{"compound": "ThCr2Si2-type BaNi₂As₂", "method": "DFT-PBE", "calculated electronic band gap [eV]": 0.0, "experiment": "band gap 0 eV (metallic, no gap)"}
{"compound": "cubic AlP", "method": "DFT-PBEsol", "atomic volume [Å3/atom]": 21}